Calculated properties

Boltzmann equation in r2SCAN+rVV10 predicts that ordered InAs₀.₂₅P₀.₇₅ (No. 215) (temperature: 300) has an isotropically averaged lattice contribution to the thermal conductivity at 300 K (vdW-corrected r2SCAN) of 41.2 W/m·K, a lattice thermal conductivity along the least conductive direction at 300 K (BTE, r2SCAN) of 41.24 W/m·K, a ratio of largest to smallest principal lattice thermal conductivity at 300 K from the phonon Boltzmann equation at the r²SCAN level of 1.00, a mean ratio of phonon line width to phonon frequency at 300 K (DFT-BTE, r2SCAN) of 0.60 % and a coherence fraction κC/(κP + κC) at 300 K from r2SCAN BTE calculations of 0.00 %.
Boltzmann equation in r2SCAN+rVV10 predicts that cobaltite (cobalt sulfarsenide) (temperature: 300) has an isotropically averaged lattice contribution to the thermal conductivity at 300 K (vdW-corrected r2SCAN) of 31.9 W/m·K, a lattice thermal conductivity along the least conductive direction at 300 K (BTE, r2SCAN) of 29.33 W/m·K, a ratio of largest to smallest principal lattice thermal conductivity at 300 K from the phonon Boltzmann equation at the r²SCAN level of 1.19, a mean ratio of phonon line width to phonon frequency at 300 K (DFT-BTE, r2SCAN) of 0.22 % and a coherence fraction κC/(κP + κC) at 300 K from r2SCAN BTE calculations of 0.36 %.
Boltzmann equation in r2SCAN+rVV10 gives InIr₂SbTa₂ (No. 115) (temperature: 300) an isotropically averaged lattice contribution to the thermal conductivity at 300 K (vdW-corrected r2SCAN) of 16.8 W/m·K, a lattice thermal conductivity along the least conductive direction at 300 K (BTE, r2SCAN) of 16.28 W/m·K, a ratio of largest to smallest principal lattice thermal conductivity at 300 K from the phonon Boltzmann equation at the r²SCAN level of 1.05, a mean ratio of phonon line width to phonon frequency at 300 K (DFT-BTE, r2SCAN) of 0.35 % and a coherence fraction κC/(κP + κC) at 300 K from r2SCAN BTE calculations of 0.36 %.
Boltzmann equation in r2SCAN+rVV10 predicts that ordered Hg₀.₅Zn₀.₅Se (No. 122) (temperature: 300) has an isotropically averaged lattice contribution to the thermal conductivity at 300 K (vdW-corrected r2SCAN) of 0.87 W/m·K, a lattice thermal conductivity along the least conductive direction at 300 K (BTE, r2SCAN) of 0.84 W/m·K, a ratio of largest to smallest principal lattice thermal conductivity at 300 K from the phonon Boltzmann equation at the r²SCAN level of 1.11, a mean ratio of phonon line width to phonon frequency at 300 K (DFT-BTE, r2SCAN) of 4.81 % and a coherence fraction κC/(κP + κC) at 300 K from r2SCAN BTE calculations of 12.80 %.
When CdTe (F-43m) is measured, the thermal conductivity is 0.06 W/(cm K), or 6 W/(m K) (298 K, approximate value). Boltzmann equation in r2SCAN+rVV10 predicts that zinc-blende cadmium telluride (No. 216) (temperature: 300) has an isotropically averaged lattice contribution to the thermal conductivity at 300 K (vdW-corrected r2SCAN) of 5.6 W/m·K, a lattice thermal conductivity along the least conductive direction at 300 K (BTE, r2SCAN) of 5.60 W/m·K, a ratio of largest to smallest principal lattice thermal conductivity at 300 K from the phonon Boltzmann equation at the r²SCAN level of 1.00, a mean ratio of phonon line width to phonon frequency at 300 K (DFT-BTE, r2SCAN) of 2.70 % and a coherence fraction κC/(κP + κC) at 300 K from r2SCAN BTE calculations of 1.59 %.
Boltzmann equation in r2SCAN+rVV10 predicts that CuS₃TmZn (No. 160) (temperature: 300) has an isotropically averaged lattice contribution to the thermal conductivity at 300 K (vdW-corrected r2SCAN) of 7.5 W/m·K, a lattice thermal conductivity along the least conductive direction at 300 K (BTE, r2SCAN) of 5.65 W/m·K, a ratio of largest to smallest principal lattice thermal conductivity at 300 K from the phonon Boltzmann equation at the r²SCAN level of 1.50, a mean ratio of phonon line width to phonon frequency at 300 K (DFT-BTE, r2SCAN) of 2.03 % and a coherence fraction κC/(κP + κC) at 300 K from r2SCAN BTE calculations of 1.20 %.
Boltzmann equation in r2SCAN+rVV10 predicts that As₄Ga₂SnZn (No. 82) (temperature: 300) has an isotropically averaged lattice contribution to the thermal conductivity at 300 K (vdW-corrected r2SCAN) of 22.5 W/m·K, a lattice thermal conductivity along the least conductive direction at 300 K (BTE, r2SCAN) of 21.21 W/m·K, a ratio of largest to smallest principal lattice thermal conductivity at 300 K from the phonon Boltzmann equation at the r²SCAN level of 1.09, a mean ratio of phonon line width to phonon frequency at 300 K (DFT-BTE, r2SCAN) of 0.73 % and a coherence fraction κC/(κP + κC) at 300 K from r2SCAN BTE calculations of 0.63 %.
Boltzmann equation in r2SCAN+rVV10 gives BeS₂Zn (No. 122) (temperature: 300) an isotropically averaged lattice contribution to the thermal conductivity at 300 K (vdW-corrected r2SCAN) of 22.4 W/m·K, a lattice thermal conductivity along the least conductive direction at 300 K (BTE, r2SCAN) of 22.04 W/m·K, a ratio of largest to smallest principal lattice thermal conductivity at 300 K from the phonon Boltzmann equation at the r²SCAN level of 1.02, a mean ratio of phonon line width to phonon frequency at 300 K (DFT-BTE, r2SCAN) of 0.60 % and a coherence fraction κC/(κP + κC) at 300 K from r2SCAN BTE calculations of 0.56 %.
Boltzmann equation in r2SCAN+rVV10 gives AsBiCs₂InRb (No. 46) (temperature: 300) an isotropically averaged lattice contribution to the thermal conductivity at 300 K (vdW-corrected r2SCAN) of 0.35 W/m·K, a lattice thermal conductivity along the least conductive direction at 300 K (BTE, r2SCAN) of 0.24 W/m·K, a ratio of largest to smallest principal lattice thermal conductivity at 300 K from the phonon Boltzmann equation at the r²SCAN level of 2.02, a mean ratio of phonon line width to phonon frequency at 300 K (DFT-BTE, r2SCAN) of 4.54 % and a coherence fraction κC/(κP + κC) at 300 K from r2SCAN BTE calculations of 20.12 %.
Boltzmann equation in r2SCAN+rVV10 predicts that AsBeInTe (No. 160) (temperature: 300) has an isotropically averaged lattice contribution to the thermal conductivity at 300 K (vdW-corrected r2SCAN) of 20.1 W/m·K, a lattice thermal conductivity along the least conductive direction at 300 K (BTE, r2SCAN) of 16.22 W/m·K, a ratio of largest to smallest principal lattice thermal conductivity at 300 K from the phonon Boltzmann equation at the r²SCAN level of 1.36, a mean ratio of phonon line width to phonon frequency at 300 K (DFT-BTE, r2SCAN) of 0.74 % and a coherence fraction κC/(κP + κC) at 300 K from r2SCAN BTE calculations of 0.22 %.
Boltzmann equation in r2SCAN+rVV10 predicts that BCrS₃ (No. 167) (temperature: 300) (remark: without scattering by spins) has an isotropically averaged lattice contribution to the thermal conductivity at 300 K (vdW-corrected r2SCAN) of 17.4 W/m·K, a lattice thermal conductivity along the least conductive direction at 300 K (BTE, r2SCAN) of 16.96 W/m·K and a ratio of largest to smallest principal lattice thermal conductivity at 300 K from the phonon Boltzmann equation at the r²SCAN level of 1.07.
Boltzmann equation in r2SCAN+rVV10 gives ZnGa2GeAs4 (I-42m) (temperature: 300) an isotropically averaged lattice contribution to the thermal conductivity at 300 K (vdW-corrected r2SCAN) of 27.1 W/m·K, a lattice thermal conductivity along the least conductive direction at 300 K (BTE, r2SCAN) of 27.04 W/m·K, a ratio of largest to smallest principal lattice thermal conductivity at 300 K from the phonon Boltzmann equation at the r²SCAN level of 1.00, a mean ratio of phonon line width to phonon frequency at 300 K (DFT-BTE, r2SCAN) of 0.61 % and a coherence fraction κC/(κP + κC) at 300 K from r2SCAN BTE calculations of 0.82 %.
Boltzmann equation in r2SCAN+rVV10 predicts that CsGaSnTe₄ (No. 85) (temperature: 300) has an isotropically averaged lattice contribution to the thermal conductivity at 300 K (vdW-corrected r2SCAN) of 0.63 W/m·K, a lattice thermal conductivity along the least conductive direction at 300 K (BTE, r2SCAN) of 0.40 W/m·K, a ratio of largest to smallest principal lattice thermal conductivity at 300 K from the phonon Boltzmann equation at the r²SCAN level of 2.70, a mean ratio of phonon line width to phonon frequency at 300 K (DFT-BTE, r2SCAN) of 4.47 % and a coherence fraction κC/(κP + κC) at 300 K from r2SCAN BTE calculations of 16.07 %.
Experiment gives AlAs (F-43m) a thermal conductivity of 91 W/(m K) (300 K, handbook value). Boltzmann equation in r2SCAN+rVV10 predicts that zinc-blende aluminum arsenide (No. 216) (temperature: 300) has an isotropically averaged lattice contribution to the thermal conductivity at 300 K (vdW-corrected r2SCAN) of 100.5 W/m·K, a lattice thermal conductivity along the least conductive direction at 300 K (BTE, r2SCAN) of 100.45 W/m·K, a ratio of largest to smallest principal lattice thermal conductivity at 300 K from the phonon Boltzmann equation at the r²SCAN level of 1.00, a mean ratio of phonon line width to phonon frequency at 300 K (DFT-BTE, r2SCAN) of 0.30 % and a coherence fraction κC/(κP + κC) at 300 K from r2SCAN BTE calculations of 0.00 %.
In the lab, AgGaTe2 (I-42d) shows a thermal conductivity of 1 W/(m K) (chalcopyrite, 300 K). Boltzmann equation in r2SCAN+rVV10 gives AgGaTe₂ (silver gallium telluride) (No. 122) (temperature: 300) an isotropically averaged lattice contribution to the thermal conductivity at 300 K (vdW-corrected r2SCAN) of 1.58 W/m·K, a lattice thermal conductivity along the least conductive direction at 300 K (BTE, r2SCAN) of 1.52 W/m·K, a ratio of largest to smallest principal lattice thermal conductivity at 300 K from the phonon Boltzmann equation at the r²SCAN level of 1.05, a mean ratio of phonon line width to phonon frequency at 300 K (DFT-BTE, r2SCAN) of 3.30 % and a coherence fraction κC/(κP + κC) at 300 K from r2SCAN BTE calculations of 6.00 %.
Boltzmann equation in r2SCAN+rVV10 gives BaCsP (No. 62) (temperature: 300) an isotropically averaged lattice contribution to the thermal conductivity at 300 K (vdW-corrected r2SCAN) of 1.22 W/m·K, a lattice thermal conductivity along the least conductive direction at 300 K (BTE, r2SCAN) of 0.96 W/m·K, a ratio of largest to smallest principal lattice thermal conductivity at 300 K from the phonon Boltzmann equation at the r²SCAN level of 1.55, a mean ratio of phonon line width to phonon frequency at 300 K (DFT-BTE, r2SCAN) of 2.01 % and a coherence fraction κC/(κP + κC) at 300 K from r2SCAN BTE calculations of 6.81 %.
Boltzmann equation in r2SCAN+rVV10 gives ordered CsW₁.₅Mo₁.₅Se₃ (No. 174) (temperature: 300) an isotropically averaged lattice contribution to the thermal conductivity at 300 K (vdW-corrected r2SCAN) of 3.11 W/m·K, a lattice thermal conductivity along the least conductive direction at 300 K (BTE, r2SCAN) of 0.77 W/m·K, a ratio of largest to smallest principal lattice thermal conductivity at 300 K from the phonon Boltzmann equation at the r²SCAN level of 10.03, a mean ratio of phonon line width to phonon frequency at 300 K (DFT-BTE, r2SCAN) of 1.15 % and a coherence fraction κC/(κP + κC) at 300 K from r2SCAN BTE calculations of 2.65 %.
Boltzmann equation in r2SCAN+rVV10 gives CoGeO₆Tb₂ (No. 14) (temperature: 300) (remark: without scattering by spins) an isotropically averaged lattice contribution to the thermal conductivity at 300 K (vdW-corrected r2SCAN) of 6.9 W/m·K, a lattice thermal conductivity along the least conductive direction at 300 K (BTE, r2SCAN) of 6.44 W/m·K and a ratio of largest to smallest principal lattice thermal conductivity at 300 K from the phonon Boltzmann equation at the r²SCAN level of 1.17.
Boltzmann equation in r2SCAN+rVV10 gives Ba₂BrSb (No. 227) (temperature: 300) an isotropically averaged lattice contribution to the thermal conductivity at 300 K (vdW-corrected r2SCAN) of 0.99 W/m·K, a lattice thermal conductivity along the least conductive direction at 300 K (BTE, r2SCAN) of 0.99 W/m·K, a ratio of largest to smallest principal lattice thermal conductivity at 300 K from the phonon Boltzmann equation at the r²SCAN level of 1.00, a mean ratio of phonon line width to phonon frequency at 300 K (DFT-BTE, r2SCAN) of 3.00 % and a coherence fraction κC/(κP + κC) at 300 K from r2SCAN BTE calculations of 12.00 %.
Boltzmann equation in r2SCAN+rVV10 gives Cs2HgSnTe4 (I-42m) (temperature: 300) an isotropically averaged lattice contribution to the thermal conductivity at 300 K (vdW-corrected r2SCAN) of 0.64 W/m·K, a lattice thermal conductivity along the least conductive direction at 300 K (BTE, r2SCAN) of 0.51 W/m·K, a ratio of largest to smallest principal lattice thermal conductivity at 300 K from the phonon Boltzmann equation at the r²SCAN level of 1.79, a mean ratio of phonon line width to phonon frequency at 300 K (DFT-BTE, r2SCAN) of 4.00 % and a coherence fraction κC/(κP + κC) at 300 K from r2SCAN BTE calculations of 10.00 %.
Boltzmann equation in r2SCAN+D4 predicts that AsIrS (No. 160) (temperature: 300) has an isotropically averaged lattice contribution to the thermal conductivity at 300 K (vdW-corrected r2SCAN) of 53.0 W/m·K, a lattice thermal conductivity along the least conductive direction at 300 K (BTE, r2SCAN) of 35.33 W/m·K, a ratio of largest to smallest principal lattice thermal conductivity at 300 K from the phonon Boltzmann equation at the r²SCAN level of 1.76, a mean ratio of phonon line width to phonon frequency at 300 K (DFT-BTE, r2SCAN) of 0.32 % and a coherence fraction κC/(κP + κC) at 300 K from r2SCAN BTE calculations of 0.10 %.
Boltzmann equation in r2SCAN+rVV10 predicts that ordered SiTe₀.₅S₁.₅ (No. 5) (temperature: 300) has an isotropically averaged lattice contribution to the thermal conductivity at 300 K (vdW-corrected r2SCAN) of 8.2 W/m·K, a lattice thermal conductivity along the least conductive direction at 300 K (BTE, r2SCAN) of 6.62 W/m·K, a ratio of largest to smallest principal lattice thermal conductivity at 300 K from the phonon Boltzmann equation at the r²SCAN level of 1.61, a mean ratio of phonon line width to phonon frequency at 300 K (DFT-BTE, r2SCAN) of 0.71 % and a coherence fraction κC/(κP + κC) at 300 K from r2SCAN BTE calculations of 0.59 %.
Boltzmann equation in r2SCAN+rVV10 gives Ga₂N₂OZn (No. 156) (temperature: 300) an isotropically averaged lattice contribution to the thermal conductivity at 300 K (vdW-corrected r2SCAN) of 56.6 W/m·K, a lattice thermal conductivity along the least conductive direction at 300 K (BTE, r2SCAN) of 33.63 W/m·K, a ratio of largest to smallest principal lattice thermal conductivity at 300 K from the phonon Boltzmann equation at the r²SCAN level of 2.03, a mean ratio of phonon line width to phonon frequency at 300 K (DFT-BTE, r2SCAN) of 0.60 % and a coherence fraction κC/(κP + κC) at 300 K from r2SCAN BTE calculations of 0.32 %.
Boltzmann equation in r2SCAN+rVV10 predicts that Ta2Fe4ZnSi (P4/mmm) (temperature: 300) has an isotropically averaged lattice contribution to the thermal conductivity at 300 K (vdW-corrected r2SCAN) of 20.8 W/m·K, a lattice thermal conductivity along the least conductive direction at 300 K (BTE, r2SCAN) of 19.08 W/m·K, a ratio of largest to smallest principal lattice thermal conductivity at 300 K from the phonon Boltzmann equation at the r²SCAN level of 1.13, a mean ratio of phonon line width to phonon frequency at 300 K (DFT-BTE, r2SCAN) of 0.33 % and a coherence fraction κC/(κP + κC) at 300 K from r2SCAN BTE calculations of 0.48 %.